Simulation summary

| Crystal | Space group | System | experiment | Method | Remark | Result |
|---|---|---|---|---|---|---|
| Ca1 Fe4 Ta1 | F-43m, #216 | - | - | GGA-PBEsol | - | mean density of states in a window of roughly ±0.2 eV centred on E_F 0.756 states/eV per atom; spin polarization near the Fermi level 18.14 %; maximum atom-resolved spin moment 1.733 μB |
| Mo1 Sn1 Te4 | P3m1, #156 | - | - | GGA-PBE | - | mean density of states in a window of roughly ±0.2 eV centred on E_F 0.679 states/eV per atom |
| MgSiN₂ (magnesium silicon nitride) | P-6m2, #187 | in the unit cell of MgGeN₂ | - | GGA-PBEsol | doubtful | mean density of states in a window of roughly ±0.2 eV centred on E_F 0.034 states/eV per atom |
| PtNiCu2Al4 | Pmmm | -1% biaxial strain in the (001) plane | - | r²SCAN | - | mean density of states in a window of roughly ±0.2 eV centred on E_F 0.233 states/eV per atom; elastic strain energy 1.043 meV per atom; mean in-plane stress (negative in compression) -1.168 GPa |
| RuAg | Cmmm | - | - | GGA-PBEsol | - | mean density of states in a window of roughly ±0.2 eV centred on E_F 1.302 states/eV per atom; average band velocity magnitude at E_F 3.725 10⁵ m/s; spin polarization near the Fermi level 3.09 %; maximum atom-resolved spin moment 0.482 μB |
| Al3 Pd2 | P-3m1, #164 | in the unit cell of Al₃Ni₂ | - | GGA-PBEsol | - | mean density of states in a window of roughly ±0.2 eV centred on E_F 0.205 states/eV per atom; directionally averaged bare plasma frequency 6.265 eV; ab-plane unscreened plasma frequency 6.678 eV; Drude plasma energy ħω_p along the c axis 5.343 eV; ⟨ρλ⟩ (orientational average) 12.86 10⁻¹⁶ Ω m²; ρ_0λ within the basal plane 11.37 10⁻¹⁶ Ω m² |
| C1 Mg1 Ni3 | Pm-3m, #221 | pressurized to 3 GPa | C1 Mg1 Ni3 (Pm-3m) at ambient pressure: plasma energy 2.11 eV (polycrystal, 300 K, Drude-Lorentz fit to infrared conductivity) | GGA-PBE | - | mean density of states in a window of roughly ±0.2 eV centred on E_F 0.869 states/eV per atom; directionally averaged bare plasma frequency 3.321 eV; ⟨ρλ⟩ (orientational average) 11.32 10⁻¹⁶ Ω m² |
| Ge1 Sn1 Te4 | P-3m1, #164 | - | - | MS2 | doubtful | mean density of states in a window of roughly ±0.2 eV centred on E_F 0.678 states/eV per atom |
| Ca1 Cd4 Sb4 Ti1 | P2/m, #10 | uniaxial strain ∥ [010]: +2.4%, transverse dimensions constant | - | GGA-PBEsol | - | mean density of states in a window of roughly ±0.2 eV centred on E_F 0.461 states/eV per atom; spin polarization near the Fermi level 70.51 %; maximum atom-resolved spin moment 1.251 μB; elastic strain energy 3.273 meV per atom; uniaxial stress (tension positive) 1.872 GPa |
| N4 Nb2 Ta1 Zr1 | P3m1, #156 | - | - | GGA-PBEsol | - | mean density of states in a window of roughly ±0.2 eV centred on E_F 0.204 states/eV per atom |
| TiNiSi2 | P4/mmm | +1.5% biaxial strain in the (010) plane, other dimensions held | - | GGA-PBEsol | - | mean density of states in a window of roughly ±0.2 eV centred on E_F 0.503 states/eV per atom; average band velocity magnitude at E_F 4.137 10⁵ m/s |
| Ge1 Mo1 Si5 W2 | Cm, #8 | uniaxial [001] strain of +3% | - | GGA-PBE | - | mean density of states in a window of roughly ±0.2 eV centred on E_F 0.129 states/eV per atom; elastic strain energy 12.66 meV per atom; uniaxial stress (tension positive) 9.685 GPa |
| Bi1 Cu1 F4 | Cmmm, #65 | pressurized to 12 GPa | - | LDA | doubtful | mean density of states in a window of roughly ±0.2 eV centred on E_F 0.271 states/eV per atom |
| rocksalt cadmium(II) telluride | Fm-3m, #225 | - | - | WC | - | mean density of states in a window of roughly ±0.2 eV centred on E_F 0.411 states/eV per atom; average band velocity magnitude at E_F 5.807 10⁵ m/s |
| WMoN2 | Pmm2 | +6.75% shear strain between [010] and [100] | - | LDA | - | mean density of states in a window of roughly ±0.2 eV centred on E_F 0.532 states/eV per atom; average band velocity magnitude at E_F 5.198 10⁵ m/s |
| antiperovskite ZnCNi₃ | - | ε_biax = +2% in the (001) plane | - | LDA (VWN) | - | mean density of states in a window of roughly ±0.2 eV centred on E_F 0.832 states/eV per atom |